Calculated properties

Task: estimate the PBEsol result for Fe3Li3Se4 (iron lithium selenide) (Cm, monoclinic) (biaxially strained by -1.5% in the (001) plane).
Answer: cell volume per atom 17 Å^3/atom

When InAs (F-43m) is measured, the volume is 27.79 Å³/atom (diffraction).
Task: estimate the PET-OMAD-S (machine-learned potential) result for wurtzite InAs (P63mc, hexagonal).
Answer: cell volume per atom 28 Å^3/atom

Task: estimate the r2SCAN result for C1 O3 Tl2 (C2/m, monoclinic) (biaxially strained by +3% in the (010) plane).
Answer: cell volume per atom 18 Å^3/atom

As measured, unstrained Fe (Im-3m) has a volume of 11.73 Å³/atom (diffraction).
Task: estimate the PET-OMat-S (machine-learned potential) result for bcc Fe (Im-3m, cubic) (biaxially strained by +1% in the (001) plane).
Answer: cell volume per atom 12 Å^3/atom

Task: estimate the PBEsol result for NbZr2N3 (niobium zirconium nitride) (P-3m1, trigonal).
Answer: cell volume per atom 11 Å^3/atom

Q: What does Stillinger-Weber (force field) give for S2 Se1 Zn3 (P3m1, trigonal)?
A: The cell volume per atom is 21 Å^3/atom.

Task: estimate the PBE result for the Ta-Co-Ga compound TaCo12Ga3 (P4/mmm, tetragonal).
Answer: cell volume per atom 12 Å^3/atom

Task: estimate the PET-MAD-S 1.6 (machine-learned potential) result for MoSn3S8 (molybdenum tin sulfide) (R-3m, rhombohedral) (biaxially strained by -1.2% in the (0001) plane).
Answer: cell volume per atom 23 Å^3/atom

Q: What does MS2 give for InGa2P2As (P3m1)?
A: The cell volume per atom is 23 Å^3/atom.

Q: What does WC give for LaLuO3 (P3m1) (-2% biaxial strain in the (0001) plane)?
A: The cell volume per atom is 14 Å^3/atom.

Q: What does PET-OMAD-S (machine-learned potential) give for HfTi2TaN4 (hafnium titanium tantalum nitride) (P3m1, trigonal)?
A: The cell volume per atom is 10 Å^3/atom.

When unstrained Si2N2O (Cmc21) is measured, the volume is 11.70 Å³/atom (diffraction).
Q: What does LDA give for sinoite (Si2N2O) (biaxially strained by -1% in the (001) plane)?
A: The cell volume per atom is 12 Å^3/atom.